Calculated properties

Experimentally, unstrained SiO2 (P42/mnm) has an optical gap of 8.75 eV (single crystal, 290 K, optical absorption threshold). SiO2 (Pna21) (+1.5% shear strain between [100] and [010]) was studied in DFT (PBEsol), where its calculated direct gap Eg,dir equals 5.843 eV. Within DFT (PBE), HfTi3Si4 (Pmmm) is found to have a lattice constant a of 3.710 angstrom, a lattice constant b of 4.328 angstrom, a unit-cell parameter c of 7.652 angstrom, a crystal density of 5.872 g/cm^3, a mean nearest-neighbour distance of 2.645 angstrom and a shortest Hf nearest-neighbour distance of 2.715 angstrom. Y₂LuScO₆ (P3m1) was studied in SevenNet-0 (machine-learned potential), where its V/N equals 12.9 Å^3/atom. Within Stillinger-Weber (force field), HgZnTe₂ (R3m) (remark: without LO-TO splitting) is found to have a highest optical phonon frequency at Γ of 266 cm^-1.